compound & space group & case & functional & remark & result & measured \\
\hline
NaKAuP & Ama2 & - & DFT-LDA & - & V/N 23.2 Å3/atom & - \\
Si5C & P3m1 & +1.6% biaxial strain in the (0001) plane & GFN1-xTB (tight binding) & without LO-TO splitting & highest Γ-point phonon frequency 639 1/cm & - \\
CuBS2 & I-42d & +0.75% biaxial strain in the (100) plane & DFT (PBEsol) & - & softest optical mode frequency at q = 0 (negative if unstable) 102.3 1/cm; relative permittivity ε$_r$ (electronic contribution, averaged over directions) 8.665; direction-averaged n(0) 2.944 & - \\
ordered ZnS$_{0.4}$Se$_{0.6}$ & Imm2, orthorhombic & uniaxially strained by -1.2% along [010] & r2SCAN meta-GGA & - & total (electronic + ionic) dielectric constant 9.1 & - \\
HfTa$_3$P$_4$ & Pm-3m, cubic & - & PET-OMAD-S (machine-learned potential) & - & speed of sound (longitudinal, polycrystalline) 4.978 km/s; polycrystalline shear wave velocity 2.407 km/s; Debye temperature (elastic) 318.8 K & - \\
Sr$_2$ZnSi & Amm2, orthorhombic & - & HSE06 hybrid DFT & - & heat of formation -0.31 eV atom⁻¹ & - \\
MgAgCl$_3$ & R-3, rhombohedral & - & DFT (PBEsol) & - & arithmetic mean of the Voigt and Reuss shear moduli 7.24 GPa; E$_{VRH}$ 20.59 GPa; C11 68.59 GPa; C12 41.24 GPa; C13 34.08 GPa & - \\
HfTiO4 & I41md & - & HSE06 hybrid DFT & - & heat of formation -3.37 eV atom⁻¹ & HfTiO4 (orthorhombic alpha-PbO2 type, disordered, Pbcn): formation enthalpy = -2034 kJ/mol, or -3.513 eV/atom (powder, 298 K, oxide-melt solution calorimetry with tabulated oxide enthalpies) \\
Zr2Si3C4Ge & I-4m2 & - & r2SCAN meta-GGA & without LO-TO splitting & highest Γ-point phonon frequency 704 1/cm & - \\
In$_2$Ga$_3$AlAs$_6$ & P3m1, trigonal & - & PET-MAD-S 1.6 (machine-learned potential) & - & V/N 24.7 Å3/atom & - \\
2H-barium nickelate & - & -0.75% equibiaxial strain in (101̄0) & MACE-MPA-0 (machine-learned potential) & - & V/N 13.5 Å3/atom & unstrained BaNiO3 (P63/mmc): volume = 13.20 Å³/atom (diffraction) \\
CdZn$_6$S$_7$ & R3m, rhombohedral & - & r²SCAN+D4 & doubtful: it includes the strain energy of another functional's geometry & heat of formation -1.00 eV atom⁻¹ & - \\
ZrTeH$_2$ & R3m, rhombohedral & - & HSEsol & - & computed bandgap energy 0.57 eV & - \\
ordered SnS$_{0.2}$Te$_{0.8}$ & C2/m, monoclinic & - & r2SCAN meta-GGA & - & softest optical mode frequency at q = 0 (negative if unstable) -72.58 1/cm & - \\
Ag$_3$Bi & Pmmn, orthorhombic & - & MACE-MPA-0 (machine-learned potential) & - & heat of formation 0.04 eV atom⁻¹ & - \\
W2Co6AlCu3 & I4mm & - & DFT (PBEsol) & - & B$_0$ 221 GPa & - \\
IrCoGe$_4$ & P4/mmm, tetragonal & - & r2SCAN meta-GGA & - & average DOS within approximately ±0.4 eV of the Fermi level 0.404 states/eV per atom & - \\
CaMg$_2$H$_6$ & P4/mmm, tetragonal & - & r²SCAN+D3(BJ)-ATM & - & total (electronic + ionic) dielectric constant 11.8 & - \\
W$_2$MnSe$_4$Te$_2$ & P3m1, trigonal & - & rVV10 & not the ground state & net magnetization 0.21 Bohr magnetons per atom & - \\
CaAg$_3$Ga$_2$ & P6/mmm, hexagonal & - & PET-OMat-S (machine-learned potential) & without LO-TO splitting & highest Γ-point phonon frequency 192 1/cm & - \\
KRb₃Sr₄Bi₃As & I4mm & - & r2SCAN meta-GGA & doubtful & directionally averaged hole effective mass (harmonic mean) 0.945 m₀ & - \\
cinnabar-type CdTe & P3$_1$21, trigonal & uniaxially strained by +1% along [1-100] & HSE06 hybrid DFT & - & computed bandgap energy 0.86 eV & unstrained CdTe (phase not stated): band gap = 1.44 eV (298 K, one of two phases listed, phase not identified) \\
HfZrCrN$_3$ & C2, monoclinic & - & HSE06 hybrid DFT & - & net magnetization 0.47 Bohr magnetons per atom & - \\
MoCr7 & I4/mmm & -2% biaxial strain in the (001) plane & MACE-MPA-0 (machine-learned potential) & - & strain-induced change in total energy 16.58 meV/atom; mean in-plane normal stress in the tension-positive convention -10.73 GPa & - \\
Hf$_4$AlC$_2$Te & P-6m2, hexagonal & - & DFT (PBEsol) & - & electrical resistivity at 300 K 17.1 μΩ cm & - \\
KGaS$_2$ & C2/c, monoclinic & - & TPSSh & - & computed bandgap energy 4.17 eV & - \\
MgGe$_4$O$_9$ & C2, monoclinic & - & DFT-LDA & - & computed E$_g$ (direct) 2.933 eV & - \\
ordered W$_{0.5}$Mo$_{0.5}$Te$_{1.75}$Se$_{0.25}$ & Pm, monoclinic & - & rVV10 & - & B$_0$ 41 GPa & - \\
SnGe7Si4 & P1 & - & DFT (PBEsol) & doubtful: it relaxed to a cell whose proportions differ from the given one's by over 8% & heat of formation 0.03 eV atom⁻¹ & - \\
W2Ru3Al3 & Amm2 & - & PET-OMAD-S (machine-learned potential) & - & softest optical mode frequency at q = 0 (negative if unstable) 103.7 1/cm & - \\
Nb$_5$Ru & P4/mmm, tetragonal & +1.6% [100] uniaxial strain, lateral dimensions fixed & PET-OMat-S (machine-learned potential) & without LO-TO splitting & highest Γ-point phonon frequency 231 1/cm & - \\
hcp Hf & P63/mmc & -1% biaxial strain in the (10-10) plane & HSEsol & - & average DOS within approximately ±0.2 eV of the Fermi level 0.493 states/eV per atom; average Fermi velocity 5.580 10⁵ m/s; strain-induced change in total energy 2.549 meV/atom; mean in-plane normal stress in the tension-positive convention -2.033 GPa & - \\